Calculated properties

Calculations on Mo (Im-3m) with MS2 yield an elastic stiffness constant C33 of 501 GPa, an elastic stiffness constant C44 of 112 GPa and an elastic stiffness constant C66 of 112 GPa. In the lab, it shows a C44 of 107 GPa (bcc (A2)).
Calculations on Ti5Ge3 (P63/mcm) with vdW-DF-cx yield a spin moment at the Ti site of 0.00 Bohr magnetons.
Calculations on CsCl-type HoRh with r2SCAN0 yield an a-axis length of 3.377 Å. Experimentally, it has a = 3.387 Å (CsCl type).
With rev-vdW-DF2, we obtain for spinel cobalt chromite a calculated E_gap of 0.37 eV. As measured, it has a band gap of 2.5 eV (single crystal, 10 K, optical conductivity onset from reflectivity).
Calculations on benitoite-type BaTiSi3O9 with r2SCAN0 yield an a-axis length of 6.620 Å and a unit-cell edge length c of 9.736 Å. When it is measured, a = 6.643, c = 9.757 Å (benitoite).
Calculations on Cs2MgGe3Se8 (P212121) with SCAN yield a ΔH_f of -0.82 eV per atom.
Calculations on orthorhombic zinc silicon nitride (r2SCAN-optimized structure) with an optimally tuned hybrid with spin-orbit coupling yield a calculated direct gap E_g^dir of 5.75 eV.
With r2SCAN with independent particles and G0W0's gap, where absorption reaches 1 per μm, we obtain for rock salt lithium hydride (r2SCAN-optimized structure) a calculated optical bandgap of 5.46 eV.
With vdW-DF3-opt2, we obtain for C14 TiMn2 a cell volume per atom of 12.3 A^3/atom. Experimentally, TiMn2 (P63/mmc) has a volume of 13.38 Å³/atom (diffraction).
Calculations on tetragonal cesium superoxide with vdW-DF2 yield a ΔH_f of -1.10 eV per atom. Experimentally, CsO2 (I4/mmm) has a formation enthalpy of -70.5 kcal/mol (298 K).
With r2SCAN0, we obtain for Th3P4-type La3Te4 a ΔH_f of -2.01 eV per atom.
With DFT-PBE, we obtain for iron trigallide (FeGa3) (P42/mnm) a cell volume per atom of 16.1 A^3/atom. Experimentally, it has a volume of 16.12 Å³/atom (diffraction).
With revPBE, we obtain for YGa (Cmcm) a magnetic moment per atom of 0.00 Bohr magnetons per atom.
Calculations on LuAu2 (I4/mmm) with PET-OMat (a learned potential that was trained on PBE), at its own relaxed structure and not DFT's yield a cell volume per atom of 20.1 A^3/atom.
Calculations on double perovskite lanthanum magnesium titanate with vdW-DF2 yield a ΔH_f of -3.62 eV per atom.
Calculations on B20 cobalt monosilicide with r2SCAN0 yield a magnetic moment per atom of 0.50 Bohr magnetons per atom.
Calculations on colquiriite LiCAF with MS2 yield an a-axis length of 4.991 Å and a unit-cell edge length c of 9.678 Å. When it is measured, a = 5.008, c = 9.643 Å.
Calculations on indium nitride (InN) with rVV10 yield a longitudinal elastic wave velocity of 5.35 km/s, a transverse acoustic velocity of 2.81 km/s and a Debye temperature of 368 K. Experimentally, InN (P63mc) has a Debye temperature of 660 K (298 K).
With rev-vdW-DF2, we obtain for lithium oxide (Li2O) (Fm-3m) an isotropic shear modulus of 71.3 GPa, a polycrystalline Young's modulus E of 166 GPa, an orientation-averaged Poisson's ratio of 0.161, an elastic stiffness constant C11 of 206 GPa, an elastic stiffness constant C12 of 19.1 GPa and an elastic stiffness constant C13 of 19.1 GPa. In experiments on it, the Young's modulus is 140 GPa (ceramic), the C11 is 216 GPa and the C12 is 21.5 GPa (300 K, inelastic neutron scattering).
With BEEF-vdW, we obtain for AlTi4N3 MAX phase an a-axis length of 2.993 Å and a unit-cell edge length c of 23.486 Å. As measured, AlTi4N3 (P63/mmc) has a = 2.99, c = 23.37 Å.
With optB88-vdW, we obtain for L12 CoPt3 a spin moment at the Co site of 1.99 Bohr magnetons and a spin moment at the Pt site of 0.32 Bohr magnetons. In experiments on it, the ordered moment is 1.64 μB (Cu3Au type, for Co, atomically ordered) and the ordered moment is 0.26 μB (for Pt, polarized neutron diffraction).
With HSEsol, we obtain for parascandolaite (potassium magnesium fluoride) a static relative permittivity of 6.5. When it is measured, the static permittivity is 5.39 (single crystal, infrared reflectivity at room temperature).
With DFT-PBE, we obtain for hP12-tungsten diboride (P63/mmc) a ΔH_f of -0.34 eV per atom.
Calculations on rock salt rubidium bromide with r2SCANh yield a highest Γ phonon frequency (with NAC) of 125 1/cm and a LO(Γ) frequency of 125 1/cm. As measured, it has a zone-centre LO phonon of 127 cm⁻¹ (infrared reflectivity oscillator fit).